Calculated properties

rock-salt holmium monobismuthide / PBEsol, Reuss's bound at 300 K / Reuss-averaged bulk modulus at 300 K (PBEsol): 58.8 GPa
La2AlRhO6 (No. 148) / hybrid DFT (HSE06) / calculated direct gap Eg^dir: 3.51 eV
RhIrSn (No. 62) / DFT (r2SCAN) (remark: the magnetic order is undecided) / magnetization M: 0.03 μB/atom
Cs2MnSnCl6 (No. 127) / r2SCAN+rVV10, averaged at 300 K / average hole effective mass: 0.34 mₑ
ZnAl2As4 (Pna21) / DFT (r2SCAN) / formation energy from the elements: -0.40 eV/atom
NaBiF6 (sodium hexafluorobismuthate) (No. 148) / DFT (r2SCAN) / volume: 15.7 Å^3/atom; vs expt.: volume = 16.36 Å³/atom (diffraction)
La2PoO2 (No. 139) / hybrid DFT (HSE06) / calculated direct gap Eg^dir: 2.59 eV
PbSb2O6-type strontium metaantimonate (No. 162) / hybrid DFT (HSE06) / volume: 14.5 Å^3/atom; vs expt.: volume = 14.35 Å³/atom (294 K, diffraction)
HfNbN2 (No. 194) / DFT (r2SCAN) / formation energy from the elements: -1.50 eV/atom
Li3AgBr4 (No. 221) / r2SCAN+rVV10 / magnetization M: 0.00 μB/atom
K2O2 (dipotassium peroxide) (No. 189) / DFT (r2SCAN) / r2SCAN-calculated ε_inf: 2.46
OsTeS (No. 31) / DFT (r2SCAN) / formation energy from the elements: -0.20 eV/atom
IrSBr (No. 59) / r2SCAN+rVV10 / electron effective mass m*: 0.22 mₑ
Cu3HgTeI3 (C2221) / hybrid DFT (HSE06) / calculated Eg: 1.81 eV
LuInS2 (No. 166) / r2SCAN+rVV10 (remark: without LO-TO splitting) / highest Γ-point phonon frequency: 283 1/cm
Li2Sn5 (No. 127), compare: mixture / PBEsol against the same mixture / formation energy with respect to competing phases (PBEsol): -19 meV per atom
LaBN (No. 63) / DFT (r2SCAN) / crystallographic density Dx: 6.30 g/cc / density of states at the Fermi energy: 0.279 per eV per atom
La3TlN (No. 221) / phonons alone in r2SCAN, at 300 K / r2SCAN electron mean free path at 300 K: 6.5 nm
klockmannite copper monoselenide (No. 194) / r2SCAN, from the optical spectrum / plasma frequency ωp of the free electrons: 3.26 eV
CuS2 (Pnnm), element: Cu / a learned potential, harmonic, on a structure that the potential relaxed and DFT didn't / lowest zone-center optical phonon frequency (MLIP, imaginary shown as negative): 79 1/cm / ω_max(Γ) (MLIP, no LO-TO splitting): 538 1/cm / lowest phonon frequency at cell-doubling wavevectors from a machine-learning potential (negative if imaginary): 63 1/cm / MLIP minimum phonon frequency ω_min (negative if imaginary, otherwise 0): 0 1/cm / phonon ω_max (MLIP): 538 1/cm / first moment of the normalised phonon DOS from a machine-learned potential: 211 1/cm; vs expt.: CuS2 (Pa-3): highest zone-centre phonon = 512 cm⁻¹ (powder, Raman scattering in a diamond anvil cell)
CaLuNi (Pmmn) / DFT (r2SCAN) / volume: 26.1 Å^3/atom
Cs2ThCl6 (No. 164) / r2SCAN+rVV10 / highest Γ-point phonon frequency without LO–TO splitting: 307 1/cm / dS/dΩ of the strongest Raman line within 120–400 cm⁻¹: 82.2 10⁻⁹ per cm and steradian / total Raman dS/dΩ (non-LO modes, 120–400 cm⁻¹): 150.1 10⁻⁹ per cm and steradian / peak area of the strongest Raman mode in the 120–400 cm⁻¹ region normalized to the area of the entire spectrum: 25 %
As4SeS4 (C2/c) / DFT (r2SCAN) / volume: 27.6 Å^3/atom
SrTa2O6 (strontium metatantalate) (No. 162) / hybrid DFT (HSE06) / calculated direct gap Eg^dir: 6.06 eV; vs expt.: SrTa2O6 (orthorhombic, Pnma): band gap = 4.4 eV
ScOBr (scandium oxide bromide) (No. 59) / r2SCAN, of the electrons alone, at long wavelengths / Δn: 0.214 / refraction index: 1.955
InTi4N3 (No. 166) / DFT (r2SCAN) / calculated Eg: 0.00 eV
K2NbO3(OH) (No. 7) / DFT (r2SCAN) / formation energy with respect to competing phases: 5 meV per atom
KSeO2F (potassium fluoroselenite) (No. 7) / r2SCANh / volume: 17.4 Å^3/atom
Al2O3 (Pna21) / DFT (PBEsol) (remark: without LO-TO splitting) / highest Γ-point phonon frequency: 891 1/cm; vs expt.: Al2O3 (corundum, R-3c): highest zone-centre phonon = 751 cm⁻¹ (ceramic, Raman backscattering)
Cs4Pb3F10 (No. 7) / DFT (r2SCAN) / crystallographic density Dx: 5.66 g/cc / formation energy with respect to competing phases: 3 meV per atom / cohesive energy per atom: 3.90 eV/atom
K2FeGaTe4 (No. 121) / r2SCAN+rVV10 / conduction-band density of states effective mass: 3.02 mₑ / lightest principal electron mass: 2.01 mₑ / maximum directional electron effective mass: 2.92 mₑ / splitting between the lowest and next conduction bands at the conduction band minimum: 0.19 eV / DOS effective mass md* for holes: 5.67 mₑ / hole effective mass in the lightest direction: 2.07 mₑ
YInSb2O8 (No. 13) / hybrid DFT (HSE06) / volume: 12.5 Å^3/atom